How well do first-principles methods describe C56H62Si2 (P-1)?

Volume
- calculated, rVV10: 8.947 Å³/atom
- experiment: 9.25 Å³/atom (100 K, diffraction)